First-principles data

At the PBE+D3 level, the (110) surface of chalcopyrite MgSiAs2 [I-42d] (12.6 Å film) (remark: doubtful: it includes the strain energy of another functional's geometry) shows a surface energy of 0.82 J/m2.

According to PBEsol, Mg8 S6 Se1 Te1 [Pm, monoclinic] has a mean electronic relative permittivity of 4.489 and a long-wavelength refractive index (mean over directions) of 2.119.

At the PBEsol level, MnFeNi [P3m1] shows a bulk modulus of 280 GPa.

Measurements on Ge (Fd-3m) find a bulk modulus of 75 GPa (diamond, single crystal, adiabatic). At the PET-OMat-S (machine-learned potential) level, diamond-cubic germanium shows a bulk modulus of 56 GPa.

According to LAK, a substitutional P impurity at the C site (P$_{\mathrm{C}}$) (next to 6 Ta) in C7 Ta4 Zr3 [C2/m, monoclinic] (7.14% P substitution) has a density of states within about 0.4 eV of the Fermi level of 0.269 states/eV per atom.

At the LAK level, BaPbTiSnO6 [Pm] shows a volume of 13.7 Å³/atom.

According to PBE, C4 Hf3 W1 [R$\bar{3}$m, rhombohedral] has a density of states within about 0.4 eV of the Fermi level of 0.222 states/eV per atom.

According to PBE+D3(BJ), Nb1 S2 Se2 W1 [Cm, monoclinic] has a mean spacing of the layers of 6.057 Å.

At the PBEsol level, Ge1 Si1 Ta1 (0001) [P3$_{2}$12, trigonal] (d$_{slab}$ = 4.4 Å) shows a density of states within about 0.2 eV of the Fermi level of 0.610 states/eV per atom.

Measurements on MgS (Fm-3m) find a volume of 17.61 Å³/atom (diffraction). According to PBE, magnesium monosulfide [P6$_{3}$mc, hexagonal] has a volume of 23.1 Å³/atom.

According to SevenNet-0 (machine-learned potential), a substitutional C impurity at the N site (C$_{\mathrm{N}}$) (site 2 of 3) in ordered Sc$_{0.75}$Al$_{0.25}$N [Pmmm, orthorhombic] (biaxially strained by +0.75% in the (100) plane ({110} in cubic notation), substituted fraction 1/16) has a substitution energy of 3.50 eV.

According to PBEsol, Mo2 Si6 W1 (001) [C222, orthorhombic] (d$_{slab}$ = 13.2 Å) has a surface energy of 2.21 J/m2.